Simulation summary

## beta-gallium(III) oxide, -1.2% equibiaxial strain in (100)
r²SCAN results
volume: 10.4 Å³/atom
measured: unstrained Ga2O3 (C2/m): volume = 10.44 Å³/atom (273 K, diffraction)

## WV3C4 (space group No. 187)
PBEsol results
volume: 9.4 Å³/atom

## GeSi5 (space group No. 156)
GFN1-xTB (tight binding) results
volume: 22.3 Å³/atom

## Ru3AgCu2 (space group No. 123)
HISS+SOC results
volume: 13.6 Å³/atom

## MgCu4P2 (space group No. 136), -1.6% equibiaxial strain in (001)
r²SCAN results
volume: 13.3 Å³/atom

## Mg3Au2Ag (space group P4/mmm)
r2SCAN+rVV10 results
volume: 17.4 Å³/atom

## Pb4Se3Te (space group R-3m)
r2SCAN+rVV10 results
volume: 30.2 Å³/atom

## L21 ZrAu2In
AM05 results
volume: 18.9 Å³/atom
measured: volume = 19.05 Å³/atom (diffraction)